| Formula | Symmetry | Case | Functional | Result | lab value |
|---|---|---|---|---|---|
| Ga₄Zr₂Hf | Immm | - | DFT-r2SCAN | density of states N(E) averaged over approximately EF ± 0.2 eV 0.395 states/eV per atom | - |
| SnCuAs | R3̄m | - | TM | density of states N(E) averaged over approximately EF ± 0.2 eV 0.297 states/eV per atom | - |
| Ga3AlN2As2 | Pm | -1% biaxial strain in the (001) plane | DFT-r2SCAN | density of states N(E) averaged over approximately EF ± 0.2 eV 0.024 states/eV per atom; strain energy 2.238 meV/atom; mean in-plane stress σ∥ (positive = tensile) -2.178 GPa | - |
| ZnFe₂Si | P4/mmm | uniaxial strain ε = +1.5% along [001] | DFT (LDA) | density of states N(E) averaged over approximately EF ± 0.2 eV 0.950 states/eV per atom; Fermi-surface average of vF 2.756 10⁵ m/s; spin polarisation in the vicinity of the Fermi level -61.10 %; maximum local spin moment 0.657 μB; MCA energy (positive for easy-axis anisotropy) 0.028 meV/atom; volumetric magnetocrystalline anisotropy Kmc (positive for easy axis, negative for easy plane) 0.412 MJ/m³ | - |
| Ti5Cu3 | P4/mmm | - | DFT-r2SCAN | density of states N(E) averaged over approximately EF ± 0.2 eV 0.795 states/eV per atom; GH 50.12 GPa; E_Hill 133.8 GPa; second-order elastic constant C11 197.3 GPa; second-order elastic constant C12 80.34 GPa; second-order elastic constant C13 124.6 GPa | - |
| ZnCu₂W | P4/mmm | - | DFT-PBEsol | density of states N(E) averaged over approximately EF ± 0.2 eV 0.370 states/eV per atom; GH 77.93 GPa; E_Hill 205.3 GPa; second-order elastic constant C11 309.5 GPa; second-order elastic constant C12 127.9 GPa; second-order elastic constant C13 154.2 GPa | - |
| lead(II) selenide (PbSe) | Pm3̄m | pressure: 6 GPa | DFT-PBEsol | density of states N(E) averaged over approximately EF ± 0.2 eV 0.474 states/eV per atom; Fermi-surface average of vF 6.321 10⁵ m/s | - |
| Y₈ON | C2 | ε_biax = +3% in the (010) plane, all other strains zero | DFT-PBEsol | density of states N(E) averaged over approximately EF ± 0.2 eV 1.359 states/eV per atom; strain energy 14.57 meV/atom; mean in-plane stress σ∥ (positive = tensile) 2.644 GPa | - |
| cobalt distannide (CoSn₂) | I4/mcm | uniaxial strain ε = +1% along [100] | DFT-r2SCAN | density of states N(E) averaged over approximately EF ± 0.2 eV 0.449 states/eV per atom; strain energy 1.047 meV/atom; stress along the uniaxial loading direction (positive for tension) 2.002 GPa | - |
| Sc₅Sb₄Se | Immm | in the Sc₅Sb₄S lattice | DFT-r2SCAN | density of states N(E) averaged over approximately EF ± 0.2 eV 0.253 states/eV per atom | - |
| Co₂Fe₃Mn₂ | Cm | applied [010]–[001] shear of +5.4% | N12 | density of states N(E) averaged over approximately EF ± 0.2 eV 1.555 states/eV per atom; spin polarisation in the vicinity of the Fermi level 9.32 %; maximum local spin moment 2.145 μB | - |
| Pd₂Co₃Ge₃ | P3m1 | in the Co₃Pd₂Ni₃ lattice | DFT-HSE06 | density of states N(E) averaged over approximately EF ± 0.2 eV 0.273 states/eV per atom; spin polarisation in the vicinity of the Fermi level -11.64 %; maximum local spin moment 1.831 μB | - |
| SnCo₂Ti | P4/mmm | biaxially strained by +1% in the (001) plane | PBEsol+SOC | density of states N(E) averaged over approximately EF ± 0.2 eV 0.764 states/eV per atom; maximum local spin moment 0.854 μB; magnitude of the largest atomic orbital magnetic moment 0.050 μB | unstrained SnCo2Ti (Fm-3m): ordered moment 1.03 μB (for Co, Moment per Co) |
| CuGePSe | R3m | biaxially strained by +1.5% in the (101̄0) plane | DFT-PBEsol | density of states N(E) averaged over approximately EF ± 0.2 eV 0.191 states/eV per atom; Fermi-surface average of vF 4.057 10⁵ m/s; strain energy 3.324 meV/atom; mean in-plane stress σ∥ (positive = tensile) 1.754 GPa | - |
| FeB-type TiSi | Pnma | +1.5% shear strain between [010] and [001] | rMS-RPBEl | density of states N(E) averaged over approximately EF ± 0.2 eV 0.292 states/eV per atom; strain energy 0.995 meV/atom; shear stress σs 1.420 GPa | - |
| Ni₂Pt₃ | P1̄ | FM ordering | vdW-DF2 | density of states N(E) averaged over approximately EF ± 0.2 eV 1.600 states/eV per atom; spin polarisation in the vicinity of the Fermi level -40.89 %; maximum local spin moment 0.698 μB | - |